Calculations on AlN [P-6m2, No. 187] with LDA yield a volume of 8.7 Å³ per atom. When AlN (P63mc) is measured, the volume is 10.43 Å³/atom (diffraction). Calculations on ordered Sn<sub>0.5</sub>Ge<sub>0.5</sub>O<sub>2</sub> [Pmn2<sub>1</sub>, No. 31] (uniaxially strained by -2% along [100]) with rigid-ion Morse (force field) yield a volume of 10.5 Å³ per atom. Calculations on NbSi<sub>2</sub> [Fm-3m, No. 225] with PBE yield a volume of 18.5 Å³ per atom. As measured, NbSi2 (P6222) has a volume of 14.60 Å³/atom (diffraction). With SevenNet-l3i5 (machine-learned potential), we obtain for hexagonal WC a volume of 10.6 Å³ per atom. Experimentally, it has a volume of 10.38 Å³/atom (diffraction). With MACE-MPA-0 (machine-learned potential), we obtain for Hf<sub>3</sub>Nb<sub>2</sub>Cr<sub>3</sub>N<sub>8</sub> [Pm, No. 6] a volume of 10.4 Å³ per atom. With PBE, we obtain for ordered Si<sub>0.5</sub>Ge<sub>0.5</sub> [P-6m2, No. 187] a volume of 21.9 Å³ per atom. With PBE, we obtain for ordered Hg<sub>0.5</sub>Zn<sub>0.5</sub>Te [P3m1, No. 156] (P3m1-type order, 17% pairs of dissimilar atoms) a volume of 33.2 Å³ per atom. With PET-OMat-S (machine-learned potential), we obtain for CdZn<sub>2</sub>O<sub>3</sub> [Cm, No. 8] (under biaxial strain of +1.2% in the (001) plane) a volume of 14.0 Å³ per atom. Calculations on TiSnS<sub>3</sub>Se [P3m1, No. 156] with LDA yield a volume of 20.3 Å³ per atom. Calculations on BaS<sub>2</sub> [I4/mmm, No. 139] with r²SCAN yield a volume of 28.9 Å³ per atom. Measurements on BaS2 (C2/c) find a volume of 29.04 Å³/atom (diffraction). Calculations on AuAg<sub>9</sub>In<sub>2</sub> [Cmmm, No. 65] (at 6 gigapascals) with r²SCAN yield a volume of 17.1 Å³ per atom. Calculations on Ga<sub>4</sub>P<sub>2</sub>AsSb [Cm, No. 8] with LDA yield a volume of 22.2 Å³ per atom. With PBEsol, we obtain for Li<sub>7</sub>SbO<sub>6</sub> [R3, No. 146] a volume of 9.3 Å³ per atom. Experimentally, it has a volume of 9.05 Å³/atom (diffraction). Calculations on ZrTi<sub>2</sub>PdSi<sub>4</sub> [Pm, No. 6] with PBEsol yield a volume of 15.4 Å³ per atom. Calculations on MnCoPd3Ni3 [P-4m2] with PBEsol yield a volume of 12.4 Å³ per atom. With PBE, we obtain for InAl<sub>2</sub>P<sub>3</sub> [P3m1, No. 156] a volume of 22.6 Å³ per atom. Calculations on Li<sub>3</sub>AgAuCl<sub>5</sub> [Imm2, No. 44] with vdW-DF2 yield a volume of 21.1 Å³ per atom. With PET-OMAD-S (machine-learned potential), we obtain for ordered Sn<sub>0.25</sub>Si<sub>0.25</sub>Ge<sub>0.5</sub> [Pmm2, No. 25] (under biaxial strain of -2% in the (010) plane) a volume of 24.2 Å³ per atom. Calculations on Ti<sub>4</sub>NbN<sub>5</sub> [C2/m, No. 12] (under biaxial strain of +1.5% in the (100) plane) with PET-OMAD-S (machine-learned potential) yield a volume of 9.7 Å³ per atom. Calculations on H<sub>2</sub>TeO<sub>3</sub> [P1, No. 1] (at 10 gigapascals) with PBEsol yield a volume of 8.6 Å³ per atom. With rev-vdW-DF2, we obtain for AuO2F6 [P-1] (at 4.5 GPa) a volume of 11.4 Å³ per atom. When AuO2F6 (P-1) at ambient pressure is measured, the volume is 13.27 Å³/atom (diffraction). Calculations on Ag8Cu3Co2O10 [Cm] with PBE+U yield a volume of 14.8 Å³ per atom. With PET-MAD-S 1.6 (machine-learned potential), we obtain for NaAsNF [R3m, No. 160] a volume of 12.8 Å³ per atom. Calculations on SnGe2Se3 [P-3m1] (-0.5% biaxial strain in the (0001) plane) with MACE-MPA-0 (machine-learned potential) yield a volume of 24.1 Å³ per atom.